Simulation summary

ordered Sn0.25Si0.75 (001) surface (space group Cmcm, #63), 4.0 Å film, hydrogen-capped
functional: HSE06@PBE
electron affinity (EA): 2.68 eV

SnBiSbTe4 (space group R3m), sheet, 1 layer
functional: rev-vdW-DF2
remark: doubtful
electron affinity (EA): 4.45 eV

GeSb2Se4 (space group R3m), sheet, 1 layer
functional: rev-vdW-DF2
remark: doubtful
electron affinity (EA): 4.98 eV

Hg2SSe (space group P3m1), (11-20) surface, 8.7 Å film
functional: DFT-PBEsol
electron affinity (EA): 4.80 eV

MoTeSe (space group C2/m, #12), free-standing 2D crystal, 1 layer
functional: r²SCAN+D3(BJ)
electron affinity (EA): 3.82 eV

InTe (space group R3m, #160), free-standing 2D crystal, 1 layer
functional: r²SCAN+D3(BJ)
electron affinity (EA): 3.76 eV

ordered Na2S0.5Se0.5 (101) surface (space group P4/mmm, #123), 11.5 Å film
functional: DFT-r2SCAN
electron affinity (EA): 1.35 eV

GaAl2P3 (100) surface (space group I-4m2, #119), 3.9 Å film
functional: DFT (LDA)
electron affinity (EA): 3.82 eV

ordered Ge0.5Si0.5O2 (010) surface (space group Cmmm, #65), 6.1 Å film
functional: DFT-r2SCAN
electron affinity (EA): 4.98 eV

hexagonal CdSe (10-10) surface, 15.2 Å film
functional: DFT-HSE06
electron affinity (EA): 4.33 eV
lab value: CdSe (P63mc): electron affinity 4.87 eV (photoemission ionisation energy minus band gap)

ZnInAlS4 (11-20) surface (space group R3m, #160), 7.9 Å film
functional: DFT-PBE
electron affinity (EA): 4.36 eV

ScInGa2O6 (space group P-3m1), (10-10) surface, 8.6 Å film
functional: DFT-PBEsol
electron affinity (EA): 4.54 eV

ScGe2SbSe5 (space group P3m1, #156), free-standing 2D crystal, 1 layer
functional: vdW-DF-cx
remark: doubtful
electron affinity (EA): 4.09 eV

o-HfO2 (100) surface (space group Pca21, #29), 5.2 Å film
functional: DFT-PBEsol
electron affinity (EA): 3.38 eV
lab value: HfO2 (phase not stated): electron affinity 2.5 eV

La2GeBr2 (space group R-3m, #166), free-standing 2D crystal, 3 layers
functional: BLYP+D3
electron affinity (EA): 3.93 eV

alpha-GeTe (11-20) surface (space group R3m, #160), 4.2 Å film
functional: HSE06@PBE
electron affinity (EA): 3.86 eV
lab value: GeTe (R3m): electron affinity 4.2 eV (2e+20 carriers per cm³, from Al-Al2O3-GeTe junction, tunnelling)